Computed values

According to DFT (r2SCAN), beta-PbO2 (space group P42/mnm) has a volume of 14.1 Å³/atom. Experiment gives it a volume of 13.88 Å³/atom (diffraction).
According to hybrid DFT (HSE06), ScInS2 (space group R-3m) has a calculated band gap of 0.79 eV.
According to DFT (r2SCAN), TiSi2 (space group I4/mmm) has a largest atomic moment of 0.27 μB, a magnetisation of 0.00 T, a size of the spin polarisation at Fermi level of 0.0 % and a lead of parallel spins over the best other order of -6 meV per magnetic atom.
At the r2SCAN, of the electrons alone level, beta2-Na2ThF6 shows a birefringence of 0.047 and a refractive index of 1.519.
According to r2SCAN+rVV10, SrHgGeSe4 (space group Ama2) has a density of 5.78 g/cm³, an energy above competing phases of -13 meV/atom and a cohesive energy of 3.42 eV/atom. When SrHgGeSe4 (Ama2) is measured, the density is 5.814 g/cm³ (orthorhombic, 153 K, calculated from the unit cell).
At the r2SCAN+rVV10 level, PbBr2Cl2 (space group C2/m) shows a density of 4.79 g/cm³, an energy above competing phases of 58 meV/atom and a cohesive energy of 2.56 eV/atom.
According to a calculation of effective masses (r2SCAN on HSE06's structure, without spin-orbit coupling), chalcopyrite ZnSnP2 has a mean hole mass of 0.42 mₑ, a density-of-states mass of the electrons of 0.10 mₑ, an electron mass in the lightest direction of 0.11 mₑ, an electron mass in the heaviest direction of 0.11 mₑ, an electrons' distance to the next band at their edge of 0.43 eV and a density-of-states mass of the holes of 1.20 mₑ.
At the BSE on r2SCAN level, (HF)3(NF3) (space group P1) shows a linear dichroism of the N K edge of 17.581 Mb and a depth of the N K edge's first peak under the conduction band by the Bethe-Salpeter equation of 9.5 eV.